Computed values

- TiPtAl in P63/mmc: r2SCAN lattice constant a 4.407 Å, c-axis length 5.441 Å, density 9.796 g cm⁻³, avg. NN distance rNN 2.603 Å, minimum distance from Al to its nearest neighbors 2.544 Å, longest Al bond length in the first coordination shell 2.885 Å [experiment: a = 4.393, c = 5.484 Å (single crystal, single-crystal X-ray diffraction)]
- LiNbO3-type ZnGeO3: r2SCAN lattice constant a 5.016 Å, c-axis length 13.05 Å, density 6.516 g cm⁻³, avg. NN distance rNN 1.892 Å
- tetragonal Sr2TiRuO6 in I4/m, pressurized to 5 GPa: r2SCAN lattice constant a 5.479 Å, c-axis length 7.794 Å, density 5.964 g cm⁻³, avg. NN distance rNN 2.075 Å, minimum distance from Ti to its nearest neighbors 1.933 Å, longest Ti bond length in the first coordination shell 1.937 Å
- rhombohedral TaV2MoO6 in R3, pressurized to 5 GPa: r2SCAN (remark: doubtful) lattice constant a 5.042 Å, c-axis length 14.63 Å, density 7.343 g cm⁻³, avg. NN distance rNN 2.013 Å, minimum distance from O to its nearest neighbors 1.954 Å, longest O bond length in the first coordination shell 2.142 Å